Crystal; Space group; System; expt.; Method; Volume per atom [Å3/atom]
anatase O₂Ti; -; biaxially strained by +3% in the (001) plane; unstrained O2Ti (I41/amd): volume = 11.37 Å³/atom (298 K, diffraction); Buckingham (force field); 12
KHgCl3; Pm-3m; -; -; LAK; 30
Hf₃N₄Ti; C2/m; biaxially strained by -1.5% in the (010) plane; -; PET-OMat-S (machine-learned potential); 11
face-centered cubic Pd; -; -; volume = 14.71 Å³/atom (diffraction); WC; 15
Zr3Ti3C2N4; Cm; +3% uniaxial strain along [010]; -; PET-MAD-S 1.6 (machine-learned potential); 11
wilkmanite (Ni₃Se₄); C2/m; biaxially strained by +3% in the (010) plane; unstrained Ni3Se4 (C2/m): volume = 16.79 Å³/atom (diffraction); PBE; 17
Ba3In2O5F2; I4/mmm; -; -; SevenNet-0 (machine-learned potential); 18
NdCo10Si2; P4/nmm; -; -; PBE; 12
Ge₃Ti₅; P6₃/mcm; -; volume = 16.06 Å³/atom (diffraction); PBEsol; 16
Pb2SnO4; P42/mbc; at 6 GPa; -; SevenNet-l3i5 (machine-learned potential); 17
GeO₄Zr; P4̄m2; at 3 GPa; GeO4Zr (I41/a) at ambient pressure: volume = 10.41 Å³/atom (diffraction); MACE-MPA-0 (machine-learned potential); 11
MoSe₄W; Pmma; biaxially strained by +2% in the (100) plane; -; MACE-MPA-0+D3(BJ) (machine-learned potential); 21